Simulation summary

Crystal, Symmetry, Case, Theory, Remark, Result, measured
Sc5AlN6, Pmmm, -, SevenNet-0 (machine-learned potential), without LO-TO splitting, highest-frequency Γ mode without LO–TO splitting 691 cm⁻¹, -
AuIn, I41/amd, -, WC, -, density of states within about 0.2 eV of the Fermi energy 0.394 states/eV per atom; Fermi velocity averaged over the Fermi surface 10.14 10⁵ m/s, -
SnCd2SSe2, P3m1, -, DFT-PBEsol, -, softest optical mode frequency at q = 0 (negative if unstable) 60.23 cm⁻¹, -
Ca2Au2AsBi, P3m1, -, DFT-PBEsol, -, formation energy from the elements -0.75 eV atom⁻¹, -
CdSnSSe, P-6m2, -, PET-MAD-S 1.6 (machine-learned potential), -, softest optical mode frequency at q = 0 (negative if unstable) 31.03 cm⁻¹, -
Li2Sr2PSb, P-6m2, -, hybrid DFT (HSE06), -, formation energy from the elements -1.04 eV atom⁻¹, -
RbReCl6, R-3, +0.5% biaxial strain in the (10-10) plane, DFT (r2SCAN), -, density of states within about 0.2 eV of the Fermi energy 0.530 states/eV per atom; degree of spin polarisation around E_F 100 %; maximum local spin moment 1.414 μB; strain energy 0.106 meV per atom; average in-plane stress (tensile positive) 0.120 GPa, -
antiperovskite Ca3SnO, Pm-3m, +1.5% biaxial strain in the (111) plane, rev-vdW-DF2, -, strain energy 4.320 meV per atom; average in-plane stress (tensile positive) 1.995 GPa, -
Ba2ZnCd, Fm-3m, -, hybrid DFT (HSE06), without LO-TO splitting, highest-frequency Γ mode without LO–TO splitting 88 cm⁻¹, -
CrCo2, P63/mmc, -, SevenNet-l3i5 (machine-learned potential), without LO-TO splitting, highest-frequency Γ mode without LO–TO splitting 264 cm⁻¹, -
OsSi2, P4/mmm, -, hybrid DFT (HSE06), -, density of states within about 0.2 eV of the Fermi energy 0.153 states/eV per atom; G_VRH 113.1 GPa; isotropic Young's modulus in the Voigt–Reuss–Hill (VRH) scheme 288.1 GPa; C11 424.3 GPa; C12 84.08 GPa; C13 101.6 GPa, -
BiTeH, P-1, -, rVV10, -, G_VRH 9.86 GPa; isotropic Young's modulus in the Voigt–Reuss–Hill (VRH) scheme 25.30 GPa; ν_H 0.283, -
Ba2ZrNbO6, Fm-3m, at 2 GPa, optB88-vdW, -, volume 14.2 Å³ per atom, -
MgTa3B8, P6/mmm, -, PET-OMat-S (machine-learned potential), -, formation energy from the elements -0.56 eV atom⁻¹, -
GaB2As2Sb, Imm2, -, DFT-PBEsol, without LO-TO splitting, highest-frequency Γ mode without LO–TO splitting 641 cm⁻¹, -
ZrNbSn2Sb2, P4mm, -, MS-PBEl, -, formation energy from the elements -0.38 eV atom⁻¹, -
MoCo3, Pmmn, -, DFT (r2SCAN), doubtful, volume 11.4 Å³ per atom, MoCo3 (P63/mmc): volume 11.69 Å³/atom (diffraction)
RbIF6, R-3, on the lattice of CsIF6, DFT (r2SCAN), -, softest optical mode frequency at q = 0 (negative if unstable) -88.89 cm⁻¹; direction-averaged optical dielectric constant 2.186; polarization-averaged long-wavelength refractive index 1.478; refractive index difference n_e − n_o 0.022, -
MgPb4Te2S2Se, C2/m, -, hybrid DFT (HSE06), -, formation energy from the elements -0.63 eV atom⁻¹, -
HfWSe4, C2/m, -, HISS, -, calculated energy gap 0.00 eV, -
Ti4Ni4In2BiSb, I-4, -, WC, -, formation energy from the elements -0.37 eV atom⁻¹, -
C40 CrSi2, P6222, -1% biaxial strain in the (0001) plane, DFT (r2SCAN), -, out-of-plane strain normal to (0001) 0.502 %, -
CuAlSTe, I212121, -, PET-OMAD-S (machine-learned potential), without LO-TO splitting, highest-frequency Γ mode without LO–TO splitting 381 cm⁻¹, -
Ca2PtH4, I4/mmm, -, PET-OMAD-S (machine-learned potential), -, G_VRH 36.33 GPa; isotropic Young's modulus in the Voigt–Reuss–Hill (VRH) scheme 89.51 GPa; C11 111.5 GPa; C12 25.72 GPa; C13 28.57 GPa; C33 112.4 GPa, -